Simulation summary

TASK run on Ga4Al2PSb5 (P3m1) finished: calculated lowest direct bandgap = 0.785 eV
HSE run on hanawaltite (Hg7O3Cl2) finished: calculated lowest direct bandgap = 1.916 eV
HSE run on CdZn4Se4Te (R3m), +2% biaxial strain in the (0001) plane finished: calculated lowest direct bandgap = 0.798 eV, strain-induced change in total energy = 5.957 meV/atom, average in-plane stress (tensile positive) = 2.018 GPa
HSE run on ZnWO4 (P2/c) finished: calculated lowest direct bandgap = 4.490 eV
r²SCAN run on K2TeCl4Br2 (I4/mmm) finished: calculated lowest direct bandgap = 2.717 eV
rev-vdW-DF2 run on C8H22N2O20 (P-1), 4.5 GPa finished: calculated lowest direct bandgap = 3.094 eV; vs observed: C8H22N2O20 (P-1) at ambient pressure: optical gap 4.01 eV
DD-r2SCANH run on Mg3Hg2Se2Te3 (Imm2) finished: calculated lowest direct bandgap = 1.596 eV
r2SCAN0 run on CsRbPtH4 (I-4m2), -1% uniaxial strain along [100] finished: calculated lowest direct bandgap = 4.605 eV
GW (G₀W₀@HSE06) run on C3H12AlN (R3m) finished: calculated lowest direct bandgap = 9.243 eV
HSE run on monoclinic ZrO2 finished: calculated lowest direct bandgap = 5.343 eV; vs observed: smallest direct gap 5.3 eV (monoclinic, electron energy loss spectroscopy)
r2SCAN-L run on B2SbAs (Cm), ε_[100] = +3%, uniaxial finished: calculated lowest direct bandgap = 0.594 eV
MS1 run on Sr2Ge3Se8 (C2/m), 4 GPa (remark: doubtful: the gap is so narrow that the bands may be crossed or inverted) finished: calculated lowest direct bandgap = 0.179 eV
HSE06+D3 run on C20Br14N4 (P-1), 3 GPa finished: calculated lowest direct bandgap = 1.940 eV
DD-RSH-CAM run on Pb2SiO4 (Pnma), at 5 GPa finished: calculated lowest direct bandgap = 4.937 eV
r²SCAN run on Y2NbVO8 (I-4m2), biaxially strained by +1% in the (110) plane, cell otherwise fixed finished: calculated lowest direct bandgap = 3.710 eV
HSE06+D3(BJ) run on NbI5 (P-1), at 2 GPa finished: calculated lowest direct bandgap = 1.197 eV, harmonic mean of the directional hole effective masses = 0.492 mₑ
HSE run on Sr4PBiSe (I4mm) finished: calculated lowest direct bandgap = 0.772 eV
DD-r2SCANH run on NaMgBiI6 (P312) finished: calculated lowest direct bandgap = 4.014 eV
HSE run on pyrochlore-type In2Si2O7, 5 GPa finished: calculated lowest direct bandgap = 4.471 eV
TPSS run on LiGeP (R3m) finished: calculated lowest direct bandgap = 1.505 eV
M06-SX run on MgAg2ZrSe4 (I-4), biaxially strained by +3.6% in the (001) plane, cell otherwise fixed finished: calculated lowest direct bandgap = 3.340 eV, harmonic mean of the directional hole effective masses = 1.106 mₑ
HSEsol run on Xe (P6_3/mmc) finished: calculated lowest direct bandgap = 7.320 eV, harmonic mean of the directional hole effective masses = 2.205 mₑ; vs observed: Xe (Fm-3m): band gap 9.28 eV (experimental value quoted from Haensel et al.)
r²SCAN run on Sc2GeS4 (Fd-3m), in the Sc2GeSe4 lattice finished: calculated lowest direct bandgap = 1.613 eV
HSE run on Li2PbGeSe4 (I-42m) finished: calculated lowest direct bandgap = 2.629 eV, harmonic mean of the directional hole effective masses = 0.552 mₑ
LDA run on C14H12N2O4 (P-1), (001) biaxial strain, ε = -1.6% finished: calculated lowest direct bandgap = 2.918 eV
B1WC run on Bi2WO6 (C2/m), [010] axis strained by -4.5%, remaining dimensions unchanged finished: calculated lowest direct bandgap = 3.253 eV
r²SCAN run on Ba3SrGe2O6 (P-3m1), (10-10) biaxial strain, ε = -2% finished: calculated lowest direct bandgap = 2.683 eV
GW (G₀W₀@r2SCAN) run on Rb3VTe4 (I-43m), in the K3VTe4 lattice finished: calculated lowest direct bandgap = 2.090 eV
r2SCAN50 run on Li2ZnTi3O8 (P2_13), (001) biaxial strain, ε = -1.6% finished: calculated lowest direct bandgap = 8.438 eV
MGGAC run on C4H10F4SiS2 (P2_1/c) finished: calculated lowest direct bandgap = 6.250 eV
HSE run on CaGeAs2 (I-42d), 0.5 GPa finished: calculated lowest direct bandgap = 1.471 eV
HSE run on Ca4HfPtO8 (P2/m) finished: calculated lowest direct bandgap = 3.225 eV, median photon energy of the optical transitions = 10.10 eV